{"compound": "SnZrSe4", "space_group": "P-3m1", "method": "rev-vdW-DF2", "density [g/cm³]": 5.645, "mean distance to the nearest neighbour [Å]": 2.719, "lattice constant a [Å]": 3.813, "lattice constant c [Å]": 24.56, "mean distance from the Sn site to its 6 nearest neighbours [Å]": 2.731}
{"compound": "orthorhombic InAs", "space_group": "No. 71", "method": "PBE", "density [g/cm³]": 6.618, "mean distance to the nearest neighbour [Å]": 2.876, "lattice constant a [Å]": 4.042, "lattice constant b [Å]": 4.092, "lattice constant c [Å]": 5.757, "mean distance from the As site to its 8 nearest neighbours [Å]": 3.168, "lab value": "InAs (cubic, F-43m): density = 5.67 g/cm³ (298 K)"}
{"compound": "rhombohedral ordered Sc0.4Ga0.4Al0.2N", "space_group": "No. 160", "method": "PBEsol", "density [g/cm³]": 5.464, "mean distance to the nearest neighbour [Å]": 2.133, "lattice constant a [Å]": 3.045, "lattice constant c [Å]": 37.05, "mean distance from the Ga site to its 6 nearest neighbours [Å]": 2.135}
{"compound": "CsLaTi2Se6", "space_group": "P-6m2", "method": "PBEsol", "density [g/cm³]": 5.834, "mean distance to the nearest neighbour [Å]": 2.716, "lattice constant a [Å]": 6.886, "lattice constant c [Å]": 5.832, "mean distance from the Ti site to its 6 nearest neighbours [Å]": 2.537}
{"compound": "monoclinic MgPb", "space_group": "No. 12", "method": "PBEsol", "density [g/cm³]": 7.563, "mean distance to the nearest neighbour [Å]": 3.122, "lattice constant a [Å]": 11.32, "lattice constant b [Å]": 3.438, "lattice constant c [Å]": 5.398, "β of the conventional cell [°]": 104.5}
{"compound": "hexagonal Al3V3N8", "space_group": "No. 174", "method": "PBEsol", "density [g/cm³]": 3.307, "mean distance to the nearest neighbour [Å]": 1.776, "lattice constant a [Å]": 8.024, "lattice constant c [Å]": 3.114, "mean distance from the Al site to its 4 nearest neighbours [Å]": 1.874}
{"compound": "orthorhombic PdGe", "method": "PBEsol", "density [g/cm³]": 9.390, "mean distance to the nearest neighbour [Å]": 2.487, "lattice constant a [Å]": 5.738, "lattice constant b [Å]": 3.553, "lattice constant c [Å]": 6.211, "mean distance from the Pd site to its 10 nearest neighbours [Å]": 2.722, "lab value": "a = 5.782, b = 3.481, c = 6.259 Å (diffraction, on the paper's own axes)"}
{"compound": "trigonal SnSi2", "space_group": "No. 156", "method": "PBEsol", "density [g/cm³]": 3.954, "mean distance to the nearest neighbour [Å]": 2.469, "lattice constant a [Å]": 4.086, "lattice constant c [Å]": 20.32, "mean distance from the Sn site to its 4 nearest neighbours [Å]": 2.558}
{"compound": "orthorhombic Hg4PbSiP4", "space_group": "No. 38", "system": "at a pressure of 2 GPa", "method": "PBEsol", "density [g/cm³]": 9.232, "mean distance to the nearest neighbour [Å]": 2.472, "shortest distance from P to its first shell of neighbours [Å]": 2.170, "longest distance from P to its first shell of neighbours [Å]": 2.170, "change in volume [%]": -9.870}
{"compound": "γ-TiCu", "space_group": "P4/nmm", "method": "PBE", "density [g/cm³]": 6.402, "mean distance to the nearest neighbour [Å]": 2.606, "lattice constant a [Å]": 3.124, "lattice constant c [Å]": 5.922, "shortest distance from Cu to another atom [Å]": 2.569, "lab value": "a = 3.108 Å (B11); TiCu (amorphous): density = 6.25 g/cm³"}
{"compound": "rhombohedral CuBiS3", "space_group": "No. 161", "system": "at a pressure of 6 GPa", "method": "PBEsol", "density [g/cm³]": 6.771, "mean distance to the nearest neighbour [Å]": 2.387, "shortest distance from Bi to another atom [Å]": 2.762}
{"compound": "trigonal Al4TaC4", "space_group": "No. 164", "method": "PBE", "density [g/cm³]": 5.403, "mean distance to the nearest neighbour [Å]": 2.022, "lattice constant a [Å]": 3.309, "lattice constant c [Å]": 21.84, "mean distance from the Ta site to its 6 nearest neighbours [Å]": 2.306}